Simulation summary

crystal  space group  case  functional  remark  result  experimental value
orthorhombic Ta2NiSe5  -  free-standing 2D crystal, 1L nanosheet  PBE  -  average DOS within approximately ±0.2 eV of the Fermi level 0.212 states/eV per atom  -
IrCoAl2  Fm-3m  -  PBEsol  -  average DOS within approximately ±0.2 eV of the Fermi level 0.395 states/eV per atom; ⟨vF⟩ 3.474 10⁵ m/s  -
InCu3O2  R-3m  -  WC  doubtful  average DOS within approximately ±0.2 eV of the Fermi level 0.079 states/eV per atom  -
YVRu2  P4/mmm  -  PBEsol  -  average DOS within approximately ±0.2 eV of the Fermi level 0.750 states/eV per atom; ⟨vF⟩ 2.721 10⁵ m/s  -
AgCoNiAl3(11-20)  P3m1  6.3-Å-thick slab  r2SCAN  -  average DOS within approximately ±0.2 eV of the Fermi level 0.638 states/eV per atom  -
AuSn2  Fm-3m  (111) surface, 11.5 Å film  LDA  doubtful  average DOS within approximately ±0.2 eV of the Fermi level 0.415 states/eV per atom  -
fcc Cu(311)  -  10.7-Å-thick slab  LDA (VWN)  -  average DOS within approximately ±0.2 eV of the Fermi level 0.289 states/eV per atom  -
MoPt2  -  (001) film, about 12 Å thick, with Ag for the outermost Pt  r2SCAN+rVV10  -  average DOS within approximately ±0.2 eV of the Fermi level 0.691 states/eV per atom  -
η-AuSn4(001)  Ccce  13.0-Å-thick slab  PBE  -  average DOS within approximately ±0.2 eV of the Fermi level 0.454 states/eV per atom  -
LuHf2Zr(11-20)  P-6m2  8.1-Å-thick slab  PBEsol  -  average DOS within approximately ±0.2 eV of the Fermi level 1.185 states/eV per atom  -
MnZnSe2  P-3m1  -  PBEsol  -  average DOS within approximately ±0.2 eV of the Fermi level 0.332 states/eV per atom; ⟨vF⟩ 3.303 10⁵ m/s; spin polarization around the Fermi energy 7.60 %; Voigt–Reuss–Hill shear modulus 19.37 GPa; isotropic Young's modulus in the Voigt–Reuss–Hill (VRH) scheme 53.19 GPa; second-order elastic constant C11 98.65 GPa  -
AgAl(11-20)  P-6m2  10.2-Å-thick slab  PBEsol  -  average DOS within approximately ±0.2 eV of the Fermi level 0.284 states/eV per atom  -
face-centered cubic Ru(111)  -  8.7-Å-thick slab  PBE  -  average DOS within approximately ±0.2 eV of the Fermi level 1.574 states/eV per atom  -
NiSi  -  (001) film, about 11 Å thick, with Ge for the outermost Si  PBEsol  -  average DOS within approximately ±0.2 eV of the Fermi level 0.396 states/eV per atom  -
TiNbSi4  Amm2  -  PBEsol  -  average DOS within approximately ±0.2 eV of the Fermi level 0.417 states/eV per atom  -
Ti2CN  R-3m  -  LDA  -  average DOS within approximately ±0.2 eV of the Fermi level 0.323 states/eV per atom  -
CoCuAl(110)  F-43m  3.9-Å-thick slab  PBE  -  average DOS within approximately ±0.2 eV of the Fermi level 0.965 states/eV per atom; spin polarization around the Fermi energy -46.91 %; largest atomic spin magnetic moment 1.088 μ_B  -
TiW3(100)  C2/m  13.4-Å-thick slab  PBEsol  -  average DOS within approximately ±0.2 eV of the Fermi level 0.868 states/eV per atom  -
Fe2SeTe(100)  Pmmn  7.8-Å-thick slab  PBEsol  doubtful  average DOS within approximately ±0.2 eV of the Fermi level 1.129 states/eV per atom  -
Pt2GeSi  -  (100) film, about 8 Å thick ({110} on the underlying tetragonal axes), with Ti for the outermost Ge  PBE  -  average DOS within approximately ±0.2 eV of the Fermi level 0.497 states/eV per atom  -
awaruite (Ni3Fe)  -  -  PBEsol  -  average DOS within approximately ±0.2 eV of the Fermi level 0.718 states/eV per atom; ⟨vF⟩ 3.074 10⁵ m/s; spin polarization around the Fermi energy -57.17 %; largest atomic spin magnetic moment 2.866 μ_B  ordered moment 2.75 μB (for Fe, neutron diffraction)
MoWSi4(100)  P4/nmm  8.1-Å-thick slab  PBE  -  average DOS within approximately ±0.2 eV of the Fermi level 0.575 states/eV per atom  -
TiSi2  -  thin (001)-oriented layer, approx. thickness 7 Å, Ta instead of the outermost Si  PBE+rVV10L  -  average DOS within approximately ±0.2 eV of the Fermi level 1.128 states/eV per atom  -
NiCuAl(110)  F-43m  3.9-Å-thick slab  PBE  -  average DOS within approximately ±0.2 eV of the Fermi level 0.452 states/eV per atom  -